Computed values

PET-OMat-S (machine-learned potential) run on In1 N3 Sc2 (C2/m) finished: volume = 12.0 Å³/atom
DFT (r2SCAN) run on cubic silver(I) oxide, applied [001]–[110] shear of +3.6% finished: energy relative to the unstrained cell = -0.073 meV/atom, shear stress = -0.031 GPa
DFT-PBEsol run on Cu1 K1 N2 Nb1 (P4̄m2) finished: density of states within about 0.2 eV of the Fermi level = 0.519 states/eV per atom
DFT-PBEsol run on beta-Si3N4 (P63/m), +2% biaxial strain in the (0001) plane finished: lattice constant a = 7.780 Å, lattice constant c = 2.889 Å, density = 3.076 g/cm³, mean distance to the nearest neighbour = 1.751 Å, shortest distance from Si to its first shell of neighbours = 1.750 Å, longest distance from Si to its first shell of neighbours = 1.766 Å; vs lab value: unstrained Si3N4 (β, P63/m): a = 7.608, c = 2.91 Å, density 3.1 g/cm³ (ceramic, hot-pressed)
DFT-PBE run on L10 MnNi (P4/mmm), at p = 9 GPa (remark: doubtful: the run may have ended in a false, metastable or unconverged electronic or spin state) finished: volume = 11.0 Å³/atom; vs lab value: MnNi (P4/mmm) at ambient pressure: volume 11.89 Å³/atom (diffraction)
DFT-PBEsol run on ordered Sn₀.₇₅Si₀.₂₅O₂ (R3̄), under biaxial strain of -0.5% in the (0001) plane finished: lattice constant a = 6.873 Å, lattice constant c = 8.841 Å, density = 7.055 g/cm³, mean distance to the nearest neighbour = 1.899 Å, shortest distance from Si to its first shell of neighbours = 1.828 Å, longest distance from Si to its first shell of neighbours = 1.828 Å
DFT (LDA) run on ordered Zr₀.₅Ti₀.₅Si (Pmc2₁), uniaxial strain ∥ [001]: +1% finished: density of states within about 0.2 eV of the Fermi level = 0.318 states/eV per atom
GW (G₀W₀@LDA) run on ordered Ge₀.₅Si₀.₅C (P4̄m2) finished: theoretical smallest direct gap = 2.674 eV
MACE-MPA-0 (machine-learned potential) run on K2Sb2ZrS6 (P-3) (remark: without LO-TO splitting) finished: highest zone-center phonon frequency = 297 cm-1
DFT-PBE run on ordered In₀.₇₅Ga₀.₂₅N (P4̄3m) finished: volume = 14.9 Å³/atom
DFT (LDA) run on Li2TaNbO6 (R3) finished: theoretical smallest direct gap = 4.049 eV
SevenNet-l3i5 (machine-learned potential) run on Mg2 O6 Ti1 Zr1 (Amm2) finished: lowest optical phonon at the zone centre (negative if imaginary) = -114.9 cm⁻¹